First-principles data

compound & space group & case & functional & remark & result & expt. \\
\hline
Ni4AgCuSn2 & R-3m & Mn substituting for Ni (next to 3 Ag, 1 Cu, 6 Ni and 4 Sn), 25% Mn & GGA-PBE & - & a 4.364 Å; length of lattice vector c 21.40 Å; avg. dopant–NN distance (14 neighbors) 2.874 Å; relative variation of the volume per atom 3.871 % & - \\
monoclinic ordered Zr$_{0.2}$Ti$_{0.8}$N & C2/m, monoclinic & substitutional Mo on the Ti site (MoTi) (site 2 of 2), 1-in-12 replacement & GGA-PBEsol & - & N(E) within ~0.4 eV of E$_F$ 0.400 states/eV per atom & - \\
rhombohedral NbTiCN & R3m, rhombohedral & (11-20) face, film thickness 6.1 Å & GGA-PBEsol & doubtful & N(E) within ~0.2 eV of E$_F$ 0.449 states/eV per atom & - \\
NiCoS2 & P-3m1 & (10-10) surface, 11.6 Å film & GGA-PBEsol & - & N(E) within ~0.2 eV of E$_F$ 0.856 states/eV per atom & - \\
arsenopyrite (FeAsS) & - & (010) face, film thickness 14.0 Å & DFT-LDA & doubtful & conduction band minimum below the vacuum level 4.91 eV & - \\
rhombohedral ordered Hg$_{0.5}$Zn$_{0.5}$Te & R3m, rhombohedral & (11-20) face, film thickness 8.9 Å & GGA-PBE & - & conduction band minimum below the vacuum level 3.82 eV & - \\
trigonal NbTaN & P3m1, trigonal & (11-20) face, film thickness 6.2 Å & r2SCAN+SOC & doubtful: it includes the strain energy of another functional's geometry & γ$_{surf}$ 2.82 J/m² & - \\
Zr3N4 & I41/amd & neutral Zr vacancy (6-fold site), 28-atom cell & r2SCANh & - & computed largest spacing between adjacent energy levels near the Fermi level 0.639 eV; computed gap between the highest occupied and lowest unoccupied levels 0.000 eV; net μ$_{spin}$ per cell 2 μ_B; largest atomic spin magnetic moment 0.316 μ_B & undoped Zr3N4 (cubic Th3P4 type, I-43d): band gap 1.6 eV (direct; spectroscopy combined with theory, soft X-ray spectroscopy) \\
monoclinic WTiGe$_2$Si$_2$ & C2, monoclinic & (100) face, film thickness 6.2 Å & r²SCAN & - & workfunction 4.43 eV & - \\
4H-ZnS & P6$_3$mc, hexagonal & neutral Cu interstitial (Cu$_{\mathrm{i}}$), 32-atom supercell, S-rich conditions & MACE-MPA-0 (machine-learned potential) & - & formation energy 1.38 eV & - \\
monoclinic AlSe & C2/m, monoclinic & 2D sheet, 1L nanosheet & optB88-vdW & - & conduction band minimum below the vacuum level 3.43 eV & - \\
orthorhombic Mg$_3$AuAg$_2$Y$_3$ & Amm2, orthorhombic & - & AM05 & doubtful: it includes the strain energy of another functional's geometry & E$_{form}$ -0.21 eV atom⁻¹ & - \\
monoclinic NbS$_2$Cl$_2$ & C2/m, monoclinic & - & PET-OMAD-S+D3(BJ) (machine-learned potential) & - & V/N 19.8 Å^3/atom & volume 21.90 Å³/atom (diffraction) \\
rocksalt SnTe & - & (001) face, film thickness 9.4 Å & GGA-PBEsol & - & computed VBM–CBM gap 0.19 eV & bulk SnTe (Fm-3m): band gap 0.2 eV \\
alpha-Ta$_2$C & - & neutral missing Ta atom (VTa), simulation box of 27 atoms & GGA-PBEsol & - & N(E) within ~0.4 eV of E$_F$ 0.423 states/eV per atom & - \\
rhombohedral AgHF$_2$ & R-3m, rhombohedral & substitutional Pb on the Ag site (PbAg), 1-in-8 replacement & GGA-PBE & - & computed largest spacing between adjacent energy levels near the Fermi level 1.941 eV; computed gap between the highest occupied and lowest unoccupied levels 0.000 eV & - \\
rhombohedral Al$_4$GaAs$_4$Sb & R3m, rhombohedral & - & r2SCAN+D3(BJ)-ATM & - & computed min. direct gap 1.226 eV & - \\
cubic Ti$_2$CaSrO$_6$ & Fm-3m, cubic & - & SCAN & - & V/N 11.7 Å^3/atom & - \\
orthorhombic AgCa & Cmcm, orthorhombic & - & PET-OMat-S (machine-learned potential) & - & V/N 27.4 Å^3/atom & volume 27.22 Å³/atom (diffraction) \\
orthorhombic ordered Ga$_{0.8}$Al$_{0.2}$Sb & Imm2, orthorhombic & - & GGA-PBE & - & polycrystalline shear modulus in the Voigt-Reuss-Hill approximation 27.96 GPa; Young's modulus E in the Hill approximation 69.45 GPa & - \\
rhombohedral TaSiC$_2$ & R3m, rhombohedral & (11-20) face, film thickness 9.6 Å & GGA-PBEsol & - & N(E) within ~0.2 eV of E$_F$ 0.258 states/eV per atom & - \\
monoclinic In$_3$Se$_2$S & Cm, monoclinic & - & r2SCAN+D3(BJ) & - & directional harmonic mean hole mass ⟨1/m$_h$*⟩⁻¹ 0.274 mₑ & - \\
Mg3ZnS4 & R-3m & (11-20) surface, 5.5 Å film & GGA-PBEsol & - & valence band maximum below the vacuum level 4.60 eV & - \\
ZrTiPt2Te8 & P2/m & Bi substituting for Te (site 2 of 4), 12.5% Bi & LDA (VWN) & - & N(E) within ~0.4 eV of E$_F$ 0.507 states/eV per atom & - \\